First-principles data

Formula; Symmetry; System; Functional; Remark; Result; measured
Nb-Pt compound Nb7Pt; No. 123; -; MACE-MPA-0 (machine-learned potential); without LO-TO splitting; maximum zone-center phonon frequency (no LO-TO splitting) 216 1/cm; -
GeInF5; C2/c; -; DFT (PBEsol); doubtful: it relaxed to a cell whose proportions differ from the given one's by over 8%; "transverse acoustic velocity v_T in polycrystalline form 1.803 km s⁻¹; Debye temperature derived from elastic moduli 235.9 K"; -
KRbLaYTe2S2; No. 10; -; hybrid DFT (HSE06); -; "transverse acoustic velocity v_T in polycrystalline form 2.206 km s⁻¹; Debye temperature derived from elastic moduli 224.8 K"; -
Mg2PbSiSb4; No. 82; (001) in-plane biaxial strain of -0.8%; DFT (PBEsol); -; "strain-induced change in total energy 0.590 meV atom⁻¹; avg. in-plane stress (+ = tension) -0.364 GPa"; -
Au6BSn2; No. 225; -; PET-OMat-S (machine-learned potential); -; ΔE_f 0.08 eV/atom; -
magnesium germanium nitride (MgGeN2); No. 160; -; r²SCANh; -; calculated direct band gap 1.340 eV; MgGeN2 (Pna21): band gap = 4.28 eV (film, optical transmittance)
YScAg2Ge2 (yttrium scandium silver germanide); No. 156; -; DFT (PBEsol); without LO-TO splitting; maximum zone-center phonon frequency (no LO-TO splitting) 230 1/cm; -
TaZr2W2Mo; Amm2; -; DFT-LDA; -; DOS within ~0.2 eV of E_F 1.075 states/eV per atom; -